First-principles data

hexagonal Ba3Y [P-6m2] was studied in DFT-PBEsol, where its room-temperature resistivity equals 101.7 μΩ-cm.
HfPdCu [P4/nmm] was studied in DFT-PBEsol, where its room-temperature resistivity equals 13.1 μΩ-cm.
hexagonal YNi2Ge [P6_3/mmc] was studied in DFT-r2SCAN, where its room-temperature resistivity equals 15.5 μΩ-cm.
Hf2BSe MAX phase was studied in DFT-r2SCAN, where its room-temperature resistivity equals 26.1 μΩ-cm.
Within DFT-PBEsol, cubic SrLaAgCu [F-43m] (in the CaLaAgCu lattice) is found to have a room-temperature resistivity of 25.6 μΩ-cm.
V2Ga [I4/mmm] (on the lattice of V2Al) was studied in DFT-r2SCAN, where its room-temperature resistivity equals 29.1 μΩ-cm.
Within DFT-PBEsol, cubic MgZrNi4 [F-43m] is found to have a room-temperature resistivity of 24.6 μΩ-cm.
Within DFT-PBEsol, rhombohedral BaCu2Ni [R3m] (in the BaIr2Ni lattice) is found to have a room-temperature resistivity of 11.5 μΩ-cm.
trigonal TaMo4CN4 [P3m1] was studied in DFT-r2SCAN, where its room-temperature resistivity equals 38.2 μΩ-cm.
Within DFT-r2SCAN, AgPtSb [F-43m] (on the lattice of CuPtSb) (remark: doubtful) is found to have a room-temperature resistivity of 34.7 μΩ-cm.
Within DFT-r2SCAN, trigonal Mo3IrCuAl3 [P3m1] is found to have a room-temperature resistivity of 44.4 μΩ-cm.
Within DFT-r2SCAN, orthorhombic TiPtAu2 [Cmcm] is found to have a room-temperature resistivity of 47.7 μΩ-cm.
Within DFT-r2SCAN, L1₂-ordered Pt3Ag is found to have a room-temperature resistivity of 8.9 μΩ-cm.
Within DFT-r2SCAN, rhombohedral Zr2InC [R3m] (in the Nb2InC lattice) is found to have a room-temperature resistivity of 12.1 μΩ-cm.
Within DFT-PBEsol, orthorhombic Ta2AsP [Pmc2_1] (in the Mo2AsP lattice) is found to have a room-temperature resistivity of 35.3 μΩ-cm.
cubic Al (aluminum) [Fm-3m] ([001], [110] shear strain component = +1.12%) was studied in DFT-r2SCAN, where its room-temperature resistivity equals 2.2 μΩ-cm. As measured, unstrained Al (Fm-3m) has a resistivity of 2.65 μΩ cm (polycrystal, 293 K, handbook value).
tetragonal Ti2PdSi2 [P4/mbm] was studied in DFT-r2SCAN (remark: doubtful), where its room-temperature resistivity equals 59.8 μΩ-cm.
Ta3Ir2In3 [P-62m] was studied in DFT-r2SCAN, where its room-temperature resistivity equals 79.1 μΩ-cm.
Within DFT-PBEsol, trigonal Mo3IrAgAl3 [P3m1] is found to have a room-temperature resistivity of 84.7 μΩ-cm.
Within DFT-PBEsol, orthorhombic Pt2IrZn [Cmmm] is found to have a room-temperature resistivity of 8.5 μΩ-cm.
Within DFT-r2SCAN, PtZn2Si [P63/mmc] (on the lattice of PtZn2Al) is found to have a room-temperature resistivity of 21.7 μΩ-cm.
BaCuZnIn [R3m] was studied in DFT-PBEsol, where its room-temperature resistivity equals 35.4 μΩ-cm.
tetragonal TaIr2Cu [P4/mmm] (in the TaCo2Cu lattice) was studied in DFT-r2SCAN, where its room-temperature resistivity equals 5.9 μΩ-cm.
Cu3Au-type VIr3 (in the TiIr3 lattice) was studied in DFT-PBEsol, where its room-temperature resistivity equals 13.4 μΩ-cm.